Calculated properties

According to r²SCAN, monoclinic GeP4Sn2 (space group P21/m) has a density of 3.753 g/cm³, a mean distance to the nearest neighbour of 2.421 Å, a lattice constant a of 10.42 Å, a lattice constant b of 4.023 Å, a lattice constant c of 10.48 Å and a β of the conventional cell of 119.1 °.

At the GGA-PBE level, rhombohedral MnTe2Zn (space group R3m) (remark: not the ground state) shows a calculated band gap of 0.00 eV. In the lab, MnTe2Zn (alloy, F-43m) shows an optical gap of 2.0 eV (UV-vis-NIR absorption edge).

At the HSE06@PBE level, orthorhombic CGe3O8 (space group Cmmm) shows a calculated band gap of 2.59 eV.

According to r²SCAN, cubic AgH3Hg (space group Pm-3m) has a volume of 11.8 Å³/atom.

At the LDA level, Na4MgAu (space group I422) shows a calculated band gap of 0.00 eV.

According to MACE-MPA-0 (machine-learned potential), an isolated sheet of ordered VSe1.5Te0.5 (+1.2% in-plane biaxial strain) has an energy relative to the unstrained cell of 2.497 meV/atom and a mean in-plane stress, positive in tension of 1.000 N/m.

According to PET-MAD-S 1.6 (machine-learned potential), monoclinic Ge4PtSe2Te3 (space group Cm) has a bulk modulus of 49 GPa.

According to GGA-PBEsol, trigonal GeO4Ti (space group P312) (+0.5% isotropic strain within the (0001) plane) has an energy relative to the unstrained cell of -0.089 meV/atom and a mean in-plane stress, positive in tension of 0.091 GPa.

According to SevenNet-0 (machine-learned potential), C40 chromium disilicide (space group P6222) has a lowest optical phonon at the zone centre (negative if imaginary) of 119.0 cm⁻¹.

At the PBE+D2 level, Sc5Al3N8 (space group Pm) (Pm order with 33% unlike pairs) (remark: doubtful: it includes the strain energy of another functional's geometry) shows a formation energy of -1.71 eV/atom.

According to GW (G0W0 from PBE), trigonal InN3ScY (space group P3m1) (uniaxial strain ε = -2% along [0001]) has a calculated smallest direct gap of 2.949 eV.

According to HSE06@PBE, tetragonal CaO6PbZr2 (space group P4/mmm) has a calculated smallest direct gap of 4.289 eV.